| Crystal | Space group | Theory | Bulk modulus [GPa] | expt. |
|---|---|---|---|---|
| Ca2OCl2 | R-3m | r2SCAN+rVV10 | 32 | - |
| Al6Pd3Fe2Li | C2/m | r2SCAN | 132 | - |
| Nb3Ca5O12 | P2_1/c | r2SCAN | 151 | - |
| TaMoFe4 | F-43m | r2SCAN | 204 | - |
| bismuth zirconate (Bi2Zr2O7) | Fd-3m | r2SCAN | 166 | - |
| ordered Mg0.25Hg0.75Te | P-43m | r2SCAN+rVV10 | 42 | - |
| RuAlO4 | P-42_1m | r2SCAN | 237 | - |
| AlPtSc | I4mm | r2SCAN | 123 | - |
| AlMn4Ti4H2 | Cmcm | r2SCAN | 70 | - |
| NaScC2O6 | R-3 | r2SCAN | 61 | - |
| In2Y3 | P4/mbm | r2SCAN | 60 | - |
| Y2ZrBi2Se | P63/mmc | r2SCAN | 73 | - |
| Fe2AlVO6 | P1 | r2SCAN+U | 195 | - |
| ordered MnHg0.5Cd0.5 | I4/mmm | r2SCAN | 77 | - |
| ZnBeRuLa | Pmma | r2SCAN+rVV10 | 82 | - |
| LaNiO3 | R-3c | r2SCAN | 187 | bulk modulus 188 GPa (powder, room-temperature measurement) |
| FeCo8Ir3B4 | Pm | r2SCAN | 252 | - |
| VHfO3 | R-3 | r2SCAN+U | 169 | - |
| Zn3PoO6 | R3 | r2SCAN | 160 | - |
| Al2GaFe3 | C2/m | r2SCAN | 142 | - |
| Ga2Mn3Y | P6/mmm | r2SCAN | 79 | - |
| Ba3B16O8 | C2 | r2SCAN | 149 | - |
| V6P4O19H3F | P1 | r2SCAN+U | 113 | - |
| FeNiCs2O4 | C2 | r2SCAN+U | 65 | - |